Q: What does r2SCAN give for ZnAlAsS (R3m)?
A: The lattice thermal conductivity along a at 300 K by the Boltzmann equation in r2SCAN is 17.56 W/(m K), the lattice thermal conductivity along b at 300 K by the Boltzmann equation in r2SCAN is 17.56 W/(m K), the lattice thermal conductivity along c at 300 K by the Boltzmann equation in r2SCAN is 17.53 W/(m K), the free path beyond which half of the heat is carried at 300 K by the Boltzmann equation in r2SCAN is 181.3 nm, the mean lattice thermal conductivity with one isotope of each element at 300 K by the Boltzmann equation in r2SCAN is 18.10 W/(m K) and the share of the heat-carrying phonons' scattering that is by four-phonon collisions at 300 K by the Boltzmann equation in r2SCAN is 11.0 %.

Q: What does r2SCAN+rVV10 give for tetragonal Cd2 Se1 Te2 Zn1 (I-4m2, #119)?
A: The net moment is 0.00 μB/atom.

Task: estimate the G₀W₀@r2SCAN (with r2SCAN's spin-orbit coupling added) result for tetragonal Ge1 Na2 Se4 Zn1 (I-4, #82).
Answer: calculated least direct gap by G0W0 with spin-orbit coupling 3.21 eV and calculated excess of the least direct gap over the band gap by G0W0 with spin-orbit coupling 0.00 eV

Task: estimate the r2SCAN+rVV10 result for the (101) orthorhombic Al6 Co1 surface (Cmcm, #63) (spin-restricted).
Answer: work function 4.33 eV

Task: estimate the r2SCAN result for the (10-1) monoclinic As1 S5 Sc6 surface (C2/m, #12).
Answer: surface energy 0.65 J/m2

Task: estimate the Boltzmann equation in r2SCAN result for spinel MgSc2Te4.
Answer: share of the lattice thermal conductivity that is tunnelling between modes at 300 K by the Boltzmann equation in r2SCAN 3.88 %, ratio of the best direction's lattice thermal conductivity to the worst's at 300 K by the Boltzmann equation in r2SCAN 1.00, lattice thermal conductivity in its worst direction at 300 K by the Boltzmann equation in r2SCAN 4.05 W/(m K), mean width of the phonons, as a share of their frequency, at 300 K by the Boltzmann equation in r2SCAN 1.43 % and mean lattice thermal conductivity in r2SCAN at 300 K 4.05 W/(m K)

Q: What does r2SCAN give for orthorhombic O5 Sc2 Zr1 (Pnma, #62)?
A: The density is 5.18 g/cm³, the energy above competing phases is 132 meV/atom and the cohesive energy is 7.18 eV/atom.

Task: estimate the PBE0 result for tetragonal Ca1 F4 Zn1 (I41/a, #88).
Answer: net moment 0.00 μB/atom

Q: What does r2SCAN give for rhombohedral N6 Th1 Y8 (R-3, #148)?
A: The calculated band gap is 0.00 eV.

Task: estimate the Boltzmann equation in r2SCAN result for orthorhombic As1 Cu1 Ge1 Se1 (Pmn21, #31) (temperature: 300).
Answer: mean width of the phonons, as a share of their frequency, in r2SCAN at 300 K 1.4 % and share of the lattice thermal conductivity that is tunnelling between modes in r2SCAN at 300 K 0.95 %

Q: What does r2SCANh give for Sc3GaO6 (R-3)?
A: The volume is 11.3 Å³/atom.

Q: What does HSE06 give for orthorhombic Ca2 O4 Pt1 (Pbam, #55)?
A: The volume is 12.5 Å³/atom.

Q: What does r2SCAN's bands fitted to HSE06's (with spin-orbit coupling) give for monoclinic ZnWO4?
A: The band gap of the bands used, in HSE06 with spin-orbit coupling is 4.39 eV.

Q: What does r2SCAN+DMFT at 600 K with a fixed double counting, paramagnetic, with an assumed rate for phonons give for Mn3As (Cmcm) (double counting: fixed, bands: r2scan, kelvin: 600)?
A: The resistivity at 600 K by DMFT is 188 μΩ cm and the Seebeck coefficient at 600 K by DMFT is 0.7 μV/K.

Task: estimate the r2SCAN result for Sc2BiSb (R-3m).
Answer: energy of formation -0.98 eV/atom

Task: estimate the r2SCAN result for Sc11Os4 (Fm-3m).
Answer: energy of formation -0.39 eV/atom

Q: What does HSE06 give for Ba2TmNbO6 (Fm-3m) (remark: 4f levels left out)?
A: The calculated band gap is 4.50 eV.

Q: What does r2SCAN give for trigonal In1 Li1 Mg1 (P3m1, #156)?
A: The energy of formation is -0.22 eV/atom.

Q: What does r2SCAN0 give for X2-Sc2SiO5 (C2/c, #15)?
A: The static permittivity is 11.9.

Task: estimate the r2SCAN's bands and phonons, by Fröhlich's formula result for orthorhombic MgGeN2 (Pna21, #33).
Answer: Fröhlich coupling α of the more strongly coupled carrier, with r2SCAN's phonons 1.4

Q: What does r2SCAN+rVV10, harmonic give for orthorhombic Bi1 Sc3 Te2 (Cmcm, #63)?
A: The lowest optical phonon at Γ (negative if imaginary) by r2SCAN is 77 cm⁻¹, the highest phonon at Γ without the LO shift by r2SCAN is 235 cm⁻¹, the lowest phonon among the waves that double the cell (negative if imaginary) by r2SCAN is 52 cm⁻¹, the most imaginary phonon (negative, or 0 if there is none) by r2SCAN is 0 cm⁻¹, the top of the phonon spectrum by r2SCAN is 238 cm⁻¹ and the mean phonon frequency by r2SCAN is 142 cm⁻¹.

Task: estimate the r2SCAN+rVV10 result for rhombohedral Ba4 I3 S1 (R-3m, #166).
Answer: net moment 0.00 μB/atom

Q: What does r2SCAN+rVV10 give for monoclinic Hg1 In4 P4 S1 (Cm, #8)?
A: The calculated Kane energy of the transition across the least direct gap is 7.59 eV.

Q: What does r2SCAN, from the optical spectrum give for α-Ta3P?
A: The plasma energy of the free electrons is 2.25 eV.

Q: What does r2SCAN give for hexagonal Y2O2S (P-3m1)?
A: The density is 4.89 g/cm³, the energy above competing phases is -105 meV/atom and the cohesive energy is 6.89 eV/atom.
As measured, it has a density of 4.9 g/cm³ (hexagonal).

Q: What does G0W0 with spin-orbit coupling give for orthorhombic Ba3 O4 Zn1 (Cmc21, #36)?
A: The calculated band gap is 4.56 eV.

Task: estimate the r2SCAN's bands fitted to HSE06's (with spin-orbit coupling) result for tetragonal S4 Si1 Zn2 (I-42m, #121).
Answer: band gap of the bands used, in HSE06 with spin-orbit coupling 4.11 eV

Task: estimate the r2SCAN result for trigonal F1 O1 Ti6 (P-31c, #163).
Answer: volume 13.9 Å³/atom

Task: estimate the r2SCAN result for orthorhombic Cu2 Mn1 Te3 (Imm2, #44).
Answer: volume 26.6 Å³/atom

Q: What does r2SCAN+rVV10 give for monoclinic Al2 Ca4 O11 Si2 (C2/c, #15)?
A: The bulk modulus is 159 GPa.

Q: What does r2SCAN with independent particles and HSE06's gap, where absorption reaches 1 per μm give for γ-Ca2SiO4 (Pnma) (gap: HSE06, wavelength: 589, thickness: 500) (remark: by direct transitions alone, 0.58 eV above the indirect gap)?
A: The photon energy at which absorption reaches 1 per μm is 6.50 eV.

Q: What does Boltzmann equation in r2SCAN+rVV10 give for chalcopyrite CuGaS2 (I-42d)?
A: The share of the lattice thermal conductivity that is tunnelling between modes at 300 K by the Boltzmann equation in r2SCAN is 1.33 %, the ratio of the best direction's lattice thermal conductivity to the worst's at 300 K by the Boltzmann equation in r2SCAN is 1.12, the lattice thermal conductivity in its worst direction at 300 K by the Boltzmann equation in r2SCAN is 12.04 W/(m K), the mean width of the phonons, as a share of their frequency, at 300 K by the Boltzmann equation in r2SCAN is 2.24 % and the mean lattice thermal conductivity at 300 K by the Boltzmann equation in r2SCAN is 12.54 W/(m K).
Experimentally, it has a thermal conductivity of 9.3 W/(m K) (295 K).